zinc cyanamide in R-3m / HSE / calculated band-gap energy 3.5 eV [lab value: ZnCN2 (I-42d): band gap 4.32 eV (indirect gap)]
BiPd4Te7 in P3m1 / optB86b-vdW / calculated band-gap energy 0.0 eV
metaboric acid in R3 / HSE / calculated band-gap energy 8.8 eV
IrP3H3 in C2/m / r²SCAN / calculated band-gap energy 1.6 eV
lead sesquioxide in P6_3 / HSE / calculated band-gap energy 2.2 eV
MnI2·2H2O in C2/m / r2SCAN+rVV10 / calculated band-gap energy 2.9 eV
thallium zirconium bromide (Tl2ZrBr6) in P4/mnc / HSE / calculated band-gap energy 3.5 eV
KLiF2 in C2/c / HSE / calculated band-gap energy 8.7 eV